According to GAM, the (001) facet of Au2RbAsS4 (No. 23) (d_slab = 8.6 Å) has an ionisation energy of 5.8 eV. At the r²SCAN level, a Ge substitutional on Sb in ZnK2Cs2Sb2 (No. 166) (1 out of 8) shows a lattice parameter along the a axis of 6.339 Å, a unit-cell parameter c of 28.52 Å, an average distance from the dopant atom to the nearest neighboring atom of 2.352 Å and a per-atom volume change ΔV/V0 of -0.555 %. According to HSE, the (10-10) facet of Bi2AgNi (No. 164) (d_slab = 11.1 Å) has a computed band gap of 0.0 eV. According to HSE, the (001) facet of AgMgBa (No. 62) (d_slab = 9.0 Å) (remark: doubtful: it includes the strain energy of another functional's geometry) has a γ_surf of 0.5 J/m^2. According to MACE-MPA-0 (machine-learned potential), the (110) facet of ZnCuTi4 (No. 123) (d_slab = 8.2 Å) has a γ_surf of 1.6 J/m^2. According to GGA-PBEsol, UNa4O5 (No. 87) has a ΔHf of -2.3 eV/atom. In the lab, it shows a formation enthalpy of -2457 kJ/mol, or -2.547 eV/atom (298.15 K, assessed value quoted from a thermodynamic review). At the MS1 level, Au3Ca2Sr (No. 123) shows an electronic density of states near the Fermi level (within about 0.2 eV) of 0.650 states/eV per atom. At the rev-vdW-DF2 level, Br substituting for S in Pt2AgS4 (I41/amd) (1 in 16) shows an electronic density of states near the Fermi level (within about 0.4 eV) of 0.427 states/eV per atom. At the r2SCAN+D3(BJ) level, HfTaS2Se2 (P2/m) shows a volume per atom of 22 A^3/atom. According to GGA-PBEsol, Ni3CaSb2 (No. 12) has a volume per atom of 18 A^3/atom. According to HSE, SnAg5Au6 (No. 12) has a computed band gap of 0.0 eV. At the HSEsol level, the (010) surface of Ba2SbSnP (P21/m) (6.9 Å film) shows an EA of 2.5 eV. According to MACE-MPA-0 (machine-learned potential), ZnCu2Au (No. 25) has a compression modulus of 121 GPa. At the r²SCAN level, Ni4RuCo5Rh2 (No. 8) shows a volume per atom of 12 A^3/atom. At the HSE06+D3 level, Hf2S3Te (C2/m) shows a volume per atom of 25 A^3/atom. At the HSE level, a (10-10) film of In2Rh (thickness ≈ 13 Å, Ga substituted for the outermost In) shows an E_vac − EF of 4.4 eV.